Task: estimate the PBEsol+SOC result for Mn2TiB4 [Immm, no. 71].
Answer: calculated band gap 0.00 eV

Task: estimate the HISS result for AuPd2Te6 [P-31m, no. 162] (P-31m order with 67% unlike pairs).
Answer: calculated band gap 0.00 eV

Measurements on unstrained NbB2 (P6/mmm) find a band gap of 0 eV (a metal, no gap).
Q: What does HSE06 give for AlB2-type NbB2 [P6/mmm] (+1.2% biaxial strain in the (10-10) plane)?
A: The calculated band gap is 0.00 eV.

Q: What does HSE06 give for PbMg2Se3 [P21/m]?
A: The calculated band gap is 1.74 eV.

Task: estimate the HSE06 result for Ga7Ti [Fm-3m, no. 225] (+1% biaxial strain in the (001) plane, other dimensions held).
Answer: calculated band gap 0.00 eV

Q: What does GGA-PBEsol give for Ni2Ge [P-62m] (+1% biaxial strain in the (0001) plane)?
A: The calculated band gap is 0.00 eV.

Task: estimate the LDA result for ZnMgSSe [R3m, no. 160].
Answer: calculated band gap 1.76 eV

Q: What does rVV10 give for Cu5Ag4Co3 [P3m1, no. 156]?
A: The calculated band gap is 0.00 eV.

Q: What does HSE06 give for Sn2Pd7InAu2 [Cm, no. 8]?
A: The calculated band gap is 0.00 eV.

Q: What does HSE06 give for NiPt2Zr3Si3 [P3m1, no. 156] (on the lattice of Ti3Pt2NiSi3)?
A: The calculated band gap is 1.43 eV.

In the lab, unstrained InNb3 (Pm-3n) shows a band gap of 0 eV (a metal, no gap).
Task: estimate the SCAN result for InNb3 [Pm-3n, no. 223] (-1% biaxial strain in the (001) plane).
Answer: calculated band gap 0.00 eV

Q: What does GGA-PBEsol give for Ni12Hf2Si7 [P-3, no. 147]?
A: The calculated band gap is 0.00 eV.

Task: estimate the evGW0@r2SCAN result for dolomite (MgCaC2O6) (-0.8% uniaxial strain along [11-20]).
Answer: calculated band gap 9.17 eV

Q: What does GGA-PBEsol give for Ni6Ru2Si3Ge [Pm, no. 6] (+1% biaxial strain in the (100) plane, other dimensions held)?
A: The calculated band gap is 0.00 eV.

Task: estimate the sX-LDA result for Sr2Bi2O7 [C2/m] (on the lattice of Sr2V2O7).
Answer: calculated band gap 2.44 eV

Task: estimate the LDA result for L12 YAl3 [Pm-3m].
Answer: calculated band gap 0.00 eV

Task: estimate the HSE06 result for AgSeO3 [P21/m] (on the lattice of AgTeO3).
Answer: calculated band gap 1.59 eV

Measurements on unstrained Ru2Ge3 (tetragonal high-temperature phase, P-4c2) find a band gap of 0.34 eV (high-temperature phase, gap derived from resistivity, resistivity vs temperature).
Task: estimate the mTASK result for Ru2Ge3 [R-3c] (+1% biaxial strain in the (10-10) plane).
Answer: calculated band gap 0.34 eV

Task: estimate the GGA-PBEsol result for Ag2SrGeS3Se [P2, no. 3].
Answer: calculated band gap 0.17 eV

Q: What does PBEsol+DMFT give for Mg5FeY3 [P-62m, no. 189] (remark: not the ground state)?
A: The calculated band gap is 0.00 eV.

Task: estimate the GGA-PBEsol result for Hf4Ru3Co [Pmmm] (-1% biaxial strain in the (001) plane).
Answer: calculated band gap 0.00 eV

Q: What does r2SCAN+SOC give for IrCeCa2 [Cmcm, no. 63]?
A: The calculated band gap is 0.00 eV.

Experimentally, Cu2CdGeSe4 (stannite, I-42m) has a band gap of 1.29 eV (300 K, indirect).
Task: estimate the WC result for Cu2CdGeSe4 [Fmm2].
Answer: calculated band gap 0.00 eV

Q: What does LDA give for TaTi5 [Amm2, no. 38]?
A: The calculated band gap is 0.00 eV.